Crystal & Space group & Case & Functional & Bulk elastic modulus [GPa] & lab value \\
\hline
Sc5TiRu8In2 & P2/m & - & PBEsol & 172 & - \\
monoclinic KHf$_{2}$PbS$_{6}$ & C2/c, no. 15 & - & MACE-MPA-0 (machine-learned potential) & 14 & - \\
cubic HfPt$_{3}$ & Pm$\bar{3}$m, no. 221 & on the lattice of CrPt3 & r2SCAN & 372 & - \\
monoclinic PNO & Cc, no. 9 & - & AM05 & 54 & PNO (alloy, I-42d): bulk modulus = 71 GPa (X-ray diffraction in a diamond anvil cell to 48 GPa) \\
orthorhombic Zr$_{3}$V$_{3}$Ir$_{2}$ & Pmm2, no. 25 & - & PET-MAD-S 1.6 (machine-learned potential) & 151 & - \\
rhombohedral Sc$_{5}$SeTe$_{4}$ & R$\bar{3}$m, no. 166 & - & PBEsol & 73 & - \\
cubic Hf$_{3}$GaC & Pm$\bar{3}$m, no. 221 & - & PBEsol & 161 & - \\
rhombohedral CdSbP & R3m, no. 160 & - & vdW-DF-C09 & 54 & - \\
tetragonal MnFePd$_{2}$ & I4/mmm, no. 139 & on the lattice of TiFePd2 & HSE06 & 148 & - \\
Sr2Ag2PSb & P-6m2 & - & MACE-MPA-0 (machine-learned potential) & 48 & - \\
Ni2AuAl4 & R-3m & - & PBEsol & 120 & - \\
Zr2I5Cl & Amm2 & - & PET-OMat-S+D3(BJ) (machine-learned potential) & 14 & - \\